Calculated properties

The (001) facet of monoclinic SnSi2O6 in C2/c, monoclinic (slab thickness = 5.1 Å) was studied in PBE, where its computed smallest direct gap equals 1.975 eV.
Within HSE06, a freestanding sheet of trigonal GeSSe in P3m1, trigonal (thickness 1 layer) is found to have a computed smallest direct gap of 1.438 eV.
α-La2S3 was studied in HSE06@PBE, where its computed smallest direct gap equals 1.724 eV. Experimentally, La2S3 (γ, Th3P4-defect structure, I-43d) has an optical gap of 2.9 eV.
alpha-SnSe in Pnma was studied in r2SCAN, where its computed smallest direct gap equals 1.200 eV. As measured, it has a smallest direct gap of 1.2 eV (orthorhombic, 300 K).
Within PBE, the (110) facet of chalcopyrite-type ZnSiP2 (slab thickness = 9.5 Å) is found to have a computed smallest direct gap of 1.144 eV. Measurements on bulk ZnSiP2 (chalcopyrite, I-42d) find a smallest direct gap of 2.98 eV (A transition, pseudodirect material).
The (100) facet of orthorhombic SiGeO4 in Cmmm, orthorhombic (slab thickness = 12.3 Å) was studied in PBE, where its computed smallest direct gap equals 2.436 eV.
Within PBE+D3(BJ), zinc-blende BP in F-43m is found to have a computed smallest direct gap of 3.462 eV. In the lab, BP (F-43m) shows a smallest direct gap of 4.25 eV (film, photo- and electroreflectance).
The (010) facet of monoclinic In4AlAs5 in Cm, monoclinic (slab thickness = 8.6 Å) was studied in r2SCAN, where its computed smallest direct gap equals 1.279 eV.
3R-GaSe was studied in PBE+D3(BJ), where its computed smallest direct gap equals 0.787 eV. Experiment gives it a band gap of 2.0 eV.
Within PBEsol+D3(BJ), perovskite MgGeO3 in Pnma is found to have a computed smallest direct gap of 2.892 eV. Measurements on MgGeO3 (Pbca) find an optical gap of 5.68 eV (polycrystal, 295 K, diffuse reflectance).
Within PBEsol, the (010) facet of monoclinic Ge2Sb2Te5 in Cm, monoclinic (slab thickness = 6.0 Å) is found to have a computed smallest direct gap of 0.539 eV. Experimentally, bulk Ge2Sb2Te5 (alloy, P-3m1) has an optical gap of 0.5 eV (optical absorption edge).
Within PBEsol, the (001) facet of TiO2(B) (slab thickness = 12.5 Å) is found to have a computed smallest direct gap of 2.861 eV. In the lab, bulk TiO2 (anatase, I41/amd) shows a smallest direct gap of 3.5 eV.
The (100) facet of tetragonal HfSnO4 in P-421m, tetragonal (slab thickness = 7.3 Å) was studied in HSE06@PBE, where its computed smallest direct gap equals 3.877 eV.
The (110) facet of orthorhombic SrCa2F6 in Immm, orthorhombic (slab thickness = 9.8 Å) was studied in PBE, where its computed smallest direct gap equals 6.482 eV.
The (010) surface of HfTiSe4 in P21/m (7.7 Å film) was studied in RPBE, where its computed smallest direct gap equals 0.923 eV.
Within LDA, a freestanding sheet of hexagonal InTe in P63/mmc, hexagonal (3L) is found to have a computed smallest direct gap of 0.683 eV. In experiments on InTe (P63/mmc), the band gap is 2.1 eV (film, 1 layer, scanning tunnelling spectroscopy).
A freestanding sheet of monoclinic Bi3SbTe6 in Pm, monoclinic (2L) was studied in r²SCAN+D3(BJ), where its computed smallest direct gap equals 0.812 eV.
Within PBE0@PBE, the (110) facet of cubic diamond (C) (hydrogen-terminated film, 8.8 Å thick) is found to have a computed smallest direct gap of 3.495 eV. When bulk C (diamond, Fd-3m) is measured, the smallest direct gap is 7.35 eV.
Within PBEsol, the (001) facet of monoclinic Al2Si2O7 in C2/c, monoclinic (slab thickness = 13.2 Å) is found to have a computed smallest direct gap of 4.788 eV.
Within HSE06, a sheet of TlGaSeTe in P3m1 (1 layer) is found to have a computed smallest direct gap of 2.003 eV.
Within LDA+SOC, the (110) facet of cubic SnGe in F-43m, cubic (hydrogen-terminated film, 10.8 Å thick) is found to have a computed smallest direct gap of 0.469 eV.
The (10-10) facet of wurtzite MgTe (slab thickness = 4.0 Å) was studied in HSE06@PBE, where its computed smallest direct gap equals 3.599 eV. Measurements on bulk MgTe (β, wurtzite, P63mc) find a band gap of 3.49 eV (direct).
A freestanding sheet of monoclinic Bi2InSbS6 in Cm, monoclinic (thickness 1 layer) was studied in HSE06@PBE, where its computed smallest direct gap equals 2.243 eV.
The (001) facet of rock-salt CsCl (slab thickness = 10.3 Å) was studied in vdW-DF-C09, where its computed smallest direct gap equals 5.159 eV. Measurements on bulk CsCl (Pm-3m) find a band gap of 8.3 eV.